Computed values

NaMg3InTe5 (P21) by r2SCAN+rVV10 -> formation energy from the elements -0.89 eV/atom
Cr₂MnNiO₆ (R3) by r2SCAN+U -> calculated density 5.42 g/cm^3, formation energy with respect to competing phases 18 meV per atom
CaCsCl₃ (R3̄c) by an optimally tuned hybrid (PBE-based) -> short-range HFX fraction α_SR (tuned) 49.1 %, spread of the WF selected for tuning 1.72 Å²
LiFe2O2(BO3) (P2/m) by r2SCAN+U -> net spin moment 0.00 μB/atom
LiMgPdSn-type CoFeMnSi by r2SCAN+rVV10 -> formation energy from the elements -0.33 eV/atom
Os₂OCl₈ (P1̄) by HSE06+D3 -> calculated minimum vertical gap between the valence and conduction bands 1.80 eV, calculated density 4.39 g/cm^3
CrLi₃H₅ (P4/mbm) by r²SCAN -> formation energy from the elements -0.26 eV/atom
Y₄N₂SeS₂ (C2/m) by r2SCAN, on the structure from r2SCAN, of the electrons alone, at long wavelengths -> n_r2SCAN 2.442, birefringence Δn (r2SCAN) 0.072
Yb₂O₂CN₂ (P3̄m1) by r²SCAN (remark: the magnetic order is undecided) -> largest atomic magnetic moment 0.93 μ_B, saturation magnetisation μ_0M_s 0.25 T, energy of the lowest non-ferromagnetic order relative to the ferromagnetic state 0.0 meV per magnetic atom
Ni₂₁Zr₂B₆ (Fm3̄m) by r²SCAN -> calculated density 8.50 g/cm^3, formation energy with respect to competing phases -14 meV per atom, cohesive energy 5.41 eV/atom, N(E_F) 0.66 per eV per atom
CoCsTe₂ (P1̄) by r2SCAN+rVV10 -> cell volume per atom 35.7 Å³/atom
MoAl5B3C (P3m1) by r²SCAN -> formation energy from the elements -0.06 eV/atom
Ru4SbTe7 (Pm) by vdW-DF-cx -> calculated density 8.66 g/cm^3, formation energy with respect to competing phases 35 meV per atom, N(E_F) 0.34 per eV per atom
TiTh₂GeO₈ (I4̄m2) by r²SCAN -> isochoric thermal pressure coefficient γ_V at 300 K from r²SCAN 1.17 MPa/K
NbMg₂N₃ (P3̄m1) by r²SCAN -> calculated density 4.69 g/cm^3, formation energy with respect to competing phases 219 meV per atom, cohesive energy 5.06 eV/atom, N(E_F) 0.32 per eV per atom
NdMg3 (R-3m) by GGA-PBE -> cell volume per atom 26.5 Å³/atom [expt.: NdMg3 (Fm-3m): volume 25.23 Å³/atom (diffraction)]
CrCaSb (P4/nmm) by r2SCAN+rVV10 -> formation energy from the elements -0.69 eV/atom
Fe₂As₂O₇ (P1) by r2SCAN+U -> formation energy from the elements -1.52 eV/atom
InCu₂Pd₂Ho (P4̄m2) by r²SCAN -> calculated density 10.33 g/cm^3, formation energy with respect to competing phases 71 meV per atom, N(E_F) 0.32 per eV per atom
Se₄S₄ (P2/c) by r2SCAN+rVV10 -> formation energy from the elements 0.02 eV/atom
Cu₃AgLu₄O₁₂ (Pm) by PET-MAD, Reuss's bound at 300 K (on a structure that the potential relaxed and DFT didn't) -> Reuss bulk modulus at 300 K from a machine-learning interatomic potential 132 GPa
AlBa₃As₃ (Cmce) by r²SCAN -> formation energy from the elements -1.28 eV/atom
Fe₅Co₄Ge₃O₁₆ (Cm) by r2SCAN+U -> largest atomic magnetic moment 3.93 μ_B, saturation magnetisation μ_0M_s 0.00 T, energy of the lowest non-ferromagnetic order relative to the ferromagnetic state -61 meV per magnetic atom
LiMn2Se2S (Cc) by r²SCAN -> cell volume per atom 23.1 Å³/atom